Simulation summary

| crystal | space group | system | theory | remark | result | measured |
|---|---|---|---|---|---|---|
| trigonal Te | P3121 | - | PET-OMat-S (machine-learned potential) | doubtful: it relaxed to a cell whose proportions differ from the given one's by over 8%; without LO-TO splitting | ω_max(Γ) 132 cm⁻¹ | highest zone-centre phonon = 142 cm⁻¹ (Raman) |
| HfRh3 | Pm-3m | -2.4% biaxial strain in the (001) plane | SevenNet-l3i5 (machine-learned potential) | - | mean atomic volume 15.2 Å³/atom | unstrained HfRh3 (Pm-3m): volume = 14.96 Å³/atom (diffraction) |
| beta-cristobalite SiO2 | I-42d, #122 | pressurized to 2.5 GPa | DFT (PBE) | - | εs 4.0 | SiO2 (amorphous, fused quartz) at ambient pressure: static permittivity = 3.9 (at 1 MHz) |
| BaZnF4 | Cmc21 | - | HSE06@PBE | - | calculated electronic band gap 7.14 eV | - |
| Pb3SnSTe3 | P4/mmm, #123 | under biaxial strain of +1% in the (001) plane, other dimensions fixed | DFT (PBEsol) | - | ⟨dNN⟩ 3.064 Å; min. Pb–1NN distance 2.950 Å; d_max from Pb to its first coordination shell 3.328 Å | - |
| ZrSe2 | - | sheet, -2.4% uniaxial strain along a shortest lattice vector | DFT (PBE) | without LO-TO splitting | ω_max(Γ) 255 cm⁻¹ | - |
| Ta2O5 | Cmmm, #65 | [010] axis strained uniaxially by +2% | DFT (LDA) | - | calculated electronic band gap 2.09 eV | unstrained Ta2O5 (phase not stated): band gap = 3.9 eV |
| InGaS2 | P-6m2, #187 | - | r2SCAN+D3(BJ) | - | electron effective mass m* 0.19 m0 | - |
| CdZnTiSe4 | I-4, #82 | -1.5% (001) biaxial strain | PET-OMAD-S (machine-learned potential) | - | strain energy per atom 1.997 meV per atom; mean in-plane normal stress in the tension-positive convention -0.859 GPa | - |
| Ga3PSb2 | Imm2 | -2.4% biaxial strain in the (010) plane | MACE-MPA-0 (machine-learned potential) | without LO-TO splitting | ω_max(Γ) 348 cm⁻¹ | - |
| AlB5N3As3 | C2 | - | HSE06@PBE | - | calculated Eg^dir 2.261 eV | - |
| HfZrTi2NbN5 | Imm2, #44 | - | DFT (r2SCAN) | - | d_max from Hf to its first coordination shell 2.251 Å | - |
| MgZnSe2 | P3m1 | - | DFT (r2SCAN) | - | calculated electronic band gap 2.12 eV | - |
| ScGe2SbS5 | P3m1, #156 | - | DFT (r2SCAN) | doubtful: it includes the strain energy of another functional's geometry | ΔHf -0.74 eV per atom | - |
| Ge3As4 | P-43m, #215 | - | PET-OMat-S (machine-learned potential) | - | mean atomic volume 24.2 Å³/atom | - |
| Ta3NbO10 | Pm, #6 | - | DFT (PBEsol) | - | mean atomic volume 13.8 Å³/atom | - |
| CdAl | Fd-3m, #227 | - | rSCAN | - | Fermi-surface average of vF 12.94 10⁵ m/s | - |
| In3GaTe4 | Pm, #6 | - | PBE+D3(BJ) | without LO-TO splitting | ω_max(Γ) 234 cm⁻¹ | - |
| In4SnSiO10 | Amm2, #38 | - | DFT (PBEsol) | - | ΔHf -1.77 eV per atom | - |
| L12 Fe3Pd | Pm-3m, #221 | - | r2SCAN+rVV10 | doubtful: it includes the strain energy of another functional's geometry | ΔHf 0.03 eV per atom | - |
| AgLi3Se2 | Cmme | - | DFT (PBEsol) | - | calculated Eg^dir 1.416 eV | - |
| PbZn5S6 | P3m1, #156 | - | PET-OMat-S (machine-learned potential) | without LO-TO splitting | ω_max(Γ) 328 cm⁻¹ | - |
| TiTaAlC | P-3m1 | +3% biaxial strain in the (0001) plane | DFT (LDA) | - | density of states within about 0.2 eV of the Fermi energy 0.317 states/eV per atom | - |
| B20 NiSi | - | +2% (001) biaxial strain | DFT (LDA) | - | density of states within about 0.2 eV of the Fermi energy 0.305 states/eV per atom; strain energy per atom 3.727 meV per atom; mean in-plane normal stress in the tension-positive convention 2.589 GPa | - |
| WSi3C4 | P3m1, #156 | under biaxial strain of +2.25% in the (0001) plane, other dimensions fixed | DFT (PBE) | - | calculated electronic band gap 0.00 eV | - |
| face-centered cubic Pd | - | - | DFT (PBE) | - | elastic stiffness constant C44 64.71 GPa | C44 = 72 GPa (cubic, single crystal, 298 K, adiabatic) |
| Ga5NP2As2 | R3m, #160 | - | DFT (LDA) | doubtful: it includes the strain energy of another functional's geometry | ΔHf -0.28 eV per atom | - |
| WAl | Cmme | - | DFT (r2SCAN) | - | density of states within about 0.2 eV of the Fermi energy 0.556 states/eV per atom; Fermi-surface average of vF 4.879 10⁵ m/s | - |
| SnSi7C4 | P3m1, #156 | - | AM05 | doubtful: it includes the strain energy of another functional's geometry | ΔHf 0.14 eV per atom | - |
| Y2O3 | P2_1/m, #11 | +1.5% (010) biaxial strain | DFT (PBE) | - | electron effective mass m* 1.01 m0 | - |
| orthorhombic PtSi | - | pressurized to 12 GPa | DFT (r2SCAN) | - | mean atomic volume 14.3 Å³/atom | PtSi (Pnma) at ambient pressure: volume = 14.79 Å³/atom (diffraction) |
| PbZn5SeTe5 | P3m1, #156 | - | DFT (PBE) | - | ΔHf -0.42 eV per atom | - |